crystal  space group  theory  remark  result  observed
tetragonal GaMg2CuS4  I-42m, tetragonal  HSE06 hybrid DFT  -  calculated least direct gap 2.96 eV  -
tetragonal GeSi2S6  I-42d, tetragonal  HSE06 hybrid DFT  -  calculated least direct gap 3.98 eV  -
rhombohedral Sr6CaSnB6O18  R-3, rhombohedral  HSE06 hybrid DFT  -  calculated least direct gap 5.95 eV  -
CuZn2InSe4  I-42m  HSE06 hybrid DFT  -  calculated least direct gap 1.47 eV; calculated band gap with spin-orbit coupling 1.38 eV  -
orthorhombic In2Ca5As6  Pbam, orthorhombic  HSE06 hybrid DFT  -  calculated least direct gap 0.93 eV; calculated band gap with spin-orbit coupling 0.91 eV  -
monoclinic AcLiS2  P2_1/c, monoclinic  HSE06 hybrid DFT  -  calculated least direct gap 3.51 eV; calculated band gap with spin-orbit coupling 3.06 eV  -
orthorhombic GaBiO3  Pcca, orthorhombic  r2SCAN meta-GGA  -  calculated least direct gap 2.46 eV  -
orthorhombic Mo3Nd2O12  Pbcn, orthorhombic  HSE06 hybrid DFT  4f levels left out  calculated least direct gap 5.51 eV; calculated band gap with spin-orbit coupling 5.46 eV  -
triclinic ordered CuIn0.5Al0.5Se0.5S1.5  P1, triclinic  HSE06 hybrid DFT  -  calculated least direct gap 1.88 eV; calculated band gap with spin-orbit coupling 1.87 eV  -
rhombohedral TiAg2TeO6  R3, rhombohedral  HSE06 hybrid DFT  -  calculated least direct gap 2.43 eV  -
weberite-type NbSm3O7  Cmcm, orthorhombic  HSE06 hybrid DFT  4f levels left out  calculated least direct gap 4.32 eV; calculated band gap with spin-orbit coupling 4.27 eV  -
tetragonal InAg2BSe4  I-4, tetragonal  HSE06 hybrid DFT  -  calculated least direct gap 1.64 eV; calculated band gap with spin-orbit coupling 1.51 eV  -
rhombohedral GaInZn2O5  R3m, rhombohedral  HSE06 hybrid DFT  -  calculated least direct gap 3.03 eV  GaInZn2O5 (P63/mmc): band gap = 3.23 eV (powder, optical gap)
monoclinic TiAl2Ca3Si3O13F2  Cc, monoclinic  HSE06 hybrid DFT  -  calculated least direct gap 5.19 eV  -
trigonal Zn2CaAs2  P-3m1, trigonal  HSE06 hybrid DFT  -  calculated least direct gap 1.32 eV; calculated band gap with spin-orbit coupling 1.19 eV  -
chalcopyrite silver gallium diselenide  -  r²SCANh  -  calculated least direct gap 1.46 eV; calculated band gap with spin-orbit coupling 1.41 eV; density 5.62 g/cm³; energy above competing phases -55 meV/atom  band gap = 1.83 eV (direct), band gap = 1.8 eV (chalcopyrite, 298 K, direct), density = 5.84 g/cm³ (chalcopyrite, X-ray)